Simulation summary

Nb$_{3}$Ta$_{2}$CN$_{4}$ in No. 156 was studied in r²SCAN, where its atomic volume equals 10.9 Å3/atom.
Within GGA-PBEsol, YSH in P-6m2 (-1.6% biaxial strain in the (11-20) plane) is found to have an atomic volume of 14.2 Å3/atom.
Within GGA-PBEsol, AgLuSSe in No. 166 (biaxial ε$_{∥}$ = -3%, (11$\bar{2}$0) plane) is found to have an atomic volume of 21.2 Å3/atom.
Th3P4-type Zr$_{3}$N$_{4}$ was studied in AM05, where its atomic volume equals 10.7 Å3/atom. Experiment gives it a volume of 10.94 Å³/atom (diffraction).
Sc$_{3}$LuLa$_{4}$O$_{12}$ in No. 2 was studied in PET-OMAD-S+D3(BJ) (machine-learned potential), where its atomic volume equals 13.4 Å3/atom.
Ge$_{2}$SeTe in No. 160 (biaxial ε$_{∥}$ = +3%, (0001) plane) was studied in r2SCAN+rVV10, where its atomic volume equals 27.5 Å3/atom.
AlGa$_{2}$P$_{2}$N in No. 8 was studied in PET-OMAD-S (machine-learned potential), where its atomic volume equals 16.7 Å3/atom.
Within vdW-DF2, GaO in Imm2 is found to have an atomic volume of 16.9 Å3/atom.
Within r²SCAN, ZrHf$_{2}$Ca$_{3}$Sb$_{6}$ in No. 8 is found to have an atomic volume of 28.5 Å3/atom.
Within PET-MAD-S 1.6 (machine-learned potential), Au2Cu2TiS4 in I-42m is found to have an atomic volume of 19.4 Å3/atom.
Within GGA-PBEsol, Ge$_{3}$Si$_{2}$C in No. 156 (biaxial ε$_{∥}$ = +0.5%, (10$\bar{1}$0) plane) is found to have an atomic volume of 18.2 Å3/atom.
N in No. 20 (2 GPa) was studied in vdW-DF3-opt1, where its atomic volume equals 15.5 Å3/atom.
Within CHGNet 0.3.0 (machine-learned potential), NiSrSi in No. 129 (biaxial ε$_{∥}$ = -0.5%, (001) plane) (remark: doubtful: it relaxed to a cell whose proportions differ from the given one's by over 8%) is found to have an atomic volume of 23.2 Å3/atom.
AlCo$_{2}$Mn in No. 225 (biaxial ε$_{∥}$ = +2.4%, (111) plane) was studied in AM05, where its atomic volume equals 11.5 Å3/atom.
TiPdGe in F-43m (-1.5% biaxial strain in the (110) plane) was studied in revPBE0, where its atomic volume equals 17.0 Å3/atom. In experiments on unstrained TiPdGe (P-62m), the volume is 15.52 Å³/atom (293 K, diffraction).
Within GGA-PBEsol, LiAgB2O4 in I-4 is found to have an atomic volume of 8.4 Å3/atom.